First-principles data

NaLaHfSnO6 (space group I-4, #82), -0.8% uniaxial strain along [110] / PBE0@PBE / calculated smallest valence-to-conduction band gap at the same k-point: 7.008 eV
ordered PbS0.5Se0.5, nanosheet / HSE06@PBE / calculated smallest valence-to-conduction band gap at the same k-point: 1.865 eV
α-quartz SiO2 (space group P3221, #154) / PBE+D3(BJ) / calculated smallest valence-to-conduction band gap at the same k-point: 6.140 eV [experiment: SiO2 (P42/mnm): optical gap = 8.75 eV (single crystal, 290 K, optical absorption threshold)]
Mg2TiSiO6 (space group R3, #146), at 9 GPa / r2SCAN0 / calculated smallest valence-to-conduction band gap at the same k-point: 6.375 eV
pyrochlore Lu2Ti2O7, -3% biaxial strain in the (001) plane, other dimensions held / DFT-HSE06 / calculated smallest valence-to-conduction band gap at the same k-point: 3.998 eV
Zn2In2S5 (space group P-3m1, #164), on the lattice of Zn2Ga2S5 / DFT-HSE06 / calculated smallest valence-to-conduction band gap at the same k-point: 1.057 eV [experiment: unstrained Zn2In2S5 (IIIa, R3m): band gap = 2.5 eV (300 K, direct, E perpendicular to c, reflection)]
CuAu-ordered Ga0.5Al0.5As (space group P-4m2, #115), +2% biaxial strain in the (001) plane / GW (G0W0 from PBE) / calculated smallest valence-to-conduction band gap at the same k-point: 1.270 eV
SiGeP2O (space group P21, #4) / DFT-r2SCAN / calculated smallest valence-to-conduction band gap at the same k-point: 1.772 eV
WO3 (space group Pm-3m, #221), -0.8% uniaxial strain along [001] / PBE0@PBE / calculated smallest valence-to-conduction band gap at the same k-point: 3.833 eV [experiment: unstrained WO3 (P21/c): smallest direct gap = 3.5 eV (direct optical gap, photoelectrochemical)]
CdZn2O3 (space group I-4m2, #119), +1.5% biaxial strain in the (001) plane / HSE06@PBE / calculated smallest valence-to-conduction band gap at the same k-point: 1.753 eV
HfSnS4 (space group P-3m1), -0.8% uniaxial strain along [11-20] / HSE06@PBE / calculated smallest valence-to-conduction band gap at the same k-point: 2.565 eV
CuAlCl4 (space group P-42c), +1% uniaxial strain along [001], other dimensions held / rSCAN / calculated smallest valence-to-conduction band gap at the same k-point: 3.220 eV [experiment: unstrained CuAlCl4 (P-42c): optical gap = 4.39 eV (powder, diffuse reflectance)]
BiBr (space group C2/m), on the lattice of BiI / HSE06@PBE / calculated smallest valence-to-conduction band gap at the same k-point: 1.027 eV
Mg2CdZn3O6 (space group P3m1), -1.2% biaxial strain in the (11-20) plane / r2SCAN+D4 / calculated smallest valence-to-conduction band gap at the same k-point: 1.979 eV
Ba3Y2S6 (space group I4/mmm, #139) / DFT-PBEsol / calculated smallest valence-to-conduction band gap at the same k-point: 1.542 eV
ScLuAl2O6 (space group P-3m1, #164) / DFT-PBE / calculated smallest valence-to-conduction band gap at the same k-point: 4.393 eV
Al6PAs3Sb2 (space group Pmm2), +2.4% uniaxial strain along [010] / HSE06@PBE / calculated smallest valence-to-conduction band gap at the same k-point: 1.300 eV
NaAlNBr (space group R3m, #160) / DFT-HSE06 / calculated smallest valence-to-conduction band gap at the same k-point: 0.343 eV
BP (space group F-43m, #216), on the lattice of BAs / DFT-PBEsol / calculated smallest valence-to-conduction band gap at the same k-point: 3.195 eV [experiment: BP (F-43m): smallest direct gap = 4.25 eV (film, photo- and electroreflectance)]
ordered SnS0.25Se0.75 (space group Pm, #6), at 2 GPa / rev-vdW-DF2 / calculated smallest valence-to-conduction band gap at the same k-point: 0.579 eV [experiment: SnS0.25Se0.75 (alloy, Pnma) at ambient pressure: band gap = 0.94 eV (300 K)]
ordered ZnS0.5Te0.5 (space group P3m1, #156), at 1.5 GPa / HSE06@PBE / calculated smallest valence-to-conduction band gap at the same k-point: 1.036 eV
ZnWO4, nanosheet, +2% biaxial strain in its plane / DFT-HSE06 / calculated smallest valence-to-conduction band gap at the same k-point: 5.104 eV
Al6P5As (space group P-4m2, #115), at 4 GPa / DFT-PBEsol / calculated smallest valence-to-conduction band gap at the same k-point: 1.276 eV
YLuAl2O6 (space group P-3m1, #164), -3.6% biaxial strain in the (0001) plane / HSE06@PBE / calculated smallest valence-to-conduction band gap at the same k-point: 6.286 eV